trigonal TaMoN (space group P3m1, #156) | SevenNet-l3i5 (machine-learned potential) | ΔEf -0.51 eV per atom
monoclinic magnesium metasilicate (space group Cm, #8) | SevenNet-l3i5+D3(BJ) (machine-learned potential) | ΔEf -2.56 eV per atom; vs lab value: MgSiO3 (α1): formation enthalpy = -1548.9 kJ/mol (298 K)
Cu3FeNi2O6 (space group C2/m) | r²SCAN | net magnetic moment μ 0.58 μ_B/atom
trigonal Hg5Zn3S7Se (space group P3m1, #156), (11-20) plane strained biaxially by -1.5%, remaining dimensions unchanged | GGA-PBE | avg. NN distance rNN 2.459 Å | minimum distance from S to its nearest neighbors 2.328 Å | distance from S to its farthest first-shell neighbor 2.552 Å
orthorhombic W3Mo (space group Cmmm, #65) | r²SCAN | computed band-gap energy 0.00 eV
orthorhombic ZrVSi2 (space group Pmmm, #47) | PET-MAD-S 1.6 (machine-learned potential) | mean atomic volume 15.5 Å3/atom
monoclinic Ti2TaVC4 (space group C2/m, #12), -3% biaxial strain parallel to (001) | SevenNet-l3i5 (machine-learned potential) | mean atomic volume 9.8 Å3/atom
tetragonal Sr2NbTiO6 (space group I4/m, #87) | MACE-MPA-0 (machine-learned potential) | lowest zone-center optical phonon frequency (negative if imaginary) -28.28 cm⁻¹
Li2HgBi (space group F-43m), on the lattice of Li2AuBi | r²SCAN | D(E) averaged from about 0.2 eV below to about 0.2 eV above EF 0.521 states/eV per atom | average electron speed at the Fermi level 5.587 10⁵ m/s
tetragonal LaRhSi3 (space group I4mm, #107), [100]–[001] shear strain: +3.6% | GGA-PBEsol | D(E) averaged from about 0.2 eV below to about 0.2 eV above EF 0.351 states/eV per atom | energy relative to the unstrained structure 5.109 meV atom⁻¹ | shear stress τ 2.607 GPa
rhombohedral Li2TaNbO6 (space group R-3, #148) | HSE | computed band-gap energy 4.20 eV
Mo2N (space group I41/amd), -1.5% biaxial strain in the (001) plane | PET-OMAD-S (machine-learned potential) | energy relative to the unstrained structure 9.326 meV atom⁻¹ | mean in-plane normal stress in the tension-positive convention -9.034 GPa
trigonal Ta3Nb5N8 (space group P3m1, #156), +1.5% [0001] uniaxial strain | GGA-PBEsol | mean atomic volume 10.8 Å3/atom
rhombohedral Ru2PtNiAl4 (space group R-3m, #166) | PET-OMat-S (machine-learned potential) | ΔEf -0.78 eV per atom
orthorhombic AlB3N4 (space group Imm2, #44) | optB88-vdW | computed lowest direct band-gap energy E_dir 2.982 eV
cubic STO (space group Pm-3m, #221) | PET-OMAD-S (machine-learned potential) | mean atomic volume 11.8 Å3/atom; vs lab value: volume = 11.91 Å³/atom (diffraction)
tetragonal HfNbC2 (space group P4/mmm, #123) | GGA-PBEsol (remark: without LO-TO splitting) | maximum zone-center phonon frequency (no LO-TO splitting) 645 cm⁻¹
rhombohedral La2PtSnO6 (space group R-3, #148) | GGA-PBEsol | cell length a 5.941 Å | length of lattice vector c 13.34 Å | density 8.399 g/cc | avg. NN distance rNN 2.151 Å
rhombohedral HgPbSTe (space group R3m, #160) | PET-OMAD-S (machine-learned potential) | mean atomic volume 26.3 Å3/atom
orthorhombic copper aluminium diselenide (space group Amm2, #38) | rev-vdW-DF2 | D(E) averaged from about 0.2 eV below to about 0.2 eV above EF 0.200 states/eV per atom | average electron speed at the Fermi level 8.460 10⁵ m/s
Co3Ni (space group P2/m) | WC (remark: doubtful: it includes the strain energy of another functional's geometry) | ΔEf -0.01 eV per atom
Sn2AsBr (space group Pmn21) | rev-vdW-DF2 (remark: doubtful: the gap is so narrow that the bands may be inverted) | hole conductivity effective mass (directional harmonic mean) 0.284 m_e
Co (space group Fm-3m) | GGA-PBE | θD from the mean sound velocity 497.1 K; vs lab value: Debye temperature = 410 K (cubic)
orthorhombic Lu5V2C7 (space group Cmmm, #65) | GGA-PBE | ΔEf -0.41 eV per atom
monoclinic Li3Al2Bi2 (space group C2/m, #12), (010) plane strained biaxially by +2%, remaining dimensions unchanged | GGA-PBEsol | computed band-gap energy 0.00 eV
tetragonal Sc2BiO4Br (space group P4/mmm, #123) | MACE-MPA-0 (machine-learned potential) (remark: without LO-TO splitting) | maximum zone-center phonon frequency (no LO-TO splitting) 475 cm⁻¹
orthorhombic ScTaNb2Mn2 (space group Imm2, #44), -1% biaxial strain parallel to (001) | GGA-PBE | D(E) averaged from about 0.2 eV below to about 0.2 eV above EF 0.718 states/eV per atom
orthorhombic Ta2AsP (space group Imm2, #44), +1% [010] uniaxial strain | GGA-PBE | distance from Ta to its farthest first-shell neighbor 2.630 Å | average strain perpendicular to the loading direction -0.361 %
Ba4BiSb (space group I4mm), -1% biaxial strain in the (001) plane | r²SCAN (remark: doubtful) | D(E) averaged from about 0.2 eV below to about 0.2 eV above EF 0.450 states/eV per atom
AgSbCl2I2 (space group P3m1) | r2SCAN+rVV10 | D(E) averaged from about 0.2 eV below to about 0.2 eV above EF 0.495 states/eV per atom
rhombohedral InSbSeTe2 (space group R3m, #160) | PET-MAD-S 1.6+D3(BJ) (machine-learned potential) | elastic constant C44 7.35 GPa
monoclinic In5Ga3S8 (space group C2, #5) | AM05 | hole conductivity effective mass (directional harmonic mean) 0.377 m_e